1. MgAl<sub>2</sub>O<sub>4</sub> spinel in Fd-3m, under uniaxial strain of -1% in the [001] direction: DFT-PBEsol electron effective mass 0.37 electron masses
2. ZnSiN<sub>2</sub> in R3m: PBEsol+D3(BJ) electron effective mass 0.22 electron masses
3. C in Fd-3m, (001)-plane biaxial strain: -2%: DFT-PBE electron effective mass 0.41 electron masses; vs experimental value: unstrained C (diamond, Fd-3m): electron mass = 0.386 m_e (single crystal, conductivity, time-resolved cyclotron resonance)
4. Na<sub>4</sub>H<sub>3</sub>Cl in Pm-3m: DFT (LDA) electron effective mass 0.44 electron masses
5. SrMg<sub>2</sub>N<sub>2</sub> in P-3m1, (0001)-plane biaxial strain: -0.8%: DFT (LDA) electron effective mass 0.51 electron masses
6. ordered Na<sub>0.5</sub>Li<sub>2.5</sub>Sb in P3m1: DFT-PBE electron effective mass 0.32 electron masses
7. CuAu-ordered In<sub>0.5</sub>Ga<sub>0.5</sub>P in P-4m2, ε<sub>biax</sub> = +2% in the (001) plane, all other strains zero: DFT (LDA) electron effective mass 0.06 electron masses; vs experimental value: In0.5Ga0.5P (alloy, F-43m): electron mass = 0.092 m_e (film, optically detected cyclotron resonance)
8. GeS<sub>2</sub>-II: DFT-PBEsol electron effective mass 0.85 electron masses
9. wurtzite BP, (11-20)-plane biaxial strain: +1.6%: GFN1-xTB (tight binding) (remark: doubtful) electron effective mass 0.55 electron masses; vs experimental value: unstrained BP (zincblende, F-43m): electron mass = 0.67 m_e (300 K)
10. rutile SnO2 in P42/mnm: DFT-PBE electron effective mass 0.17 electron masses; vs experimental value: electron mass = 0.3 m_e (density-of-states)
11. cubic perovskite CsHgF<sub>3</sub>, 5 GPa: DFT-PBE electron effective mass 0.34 electron masses
12. CdPbSe<sub>2</sub> in P-4m2: DFT-PBE electron effective mass 0.31 electron masses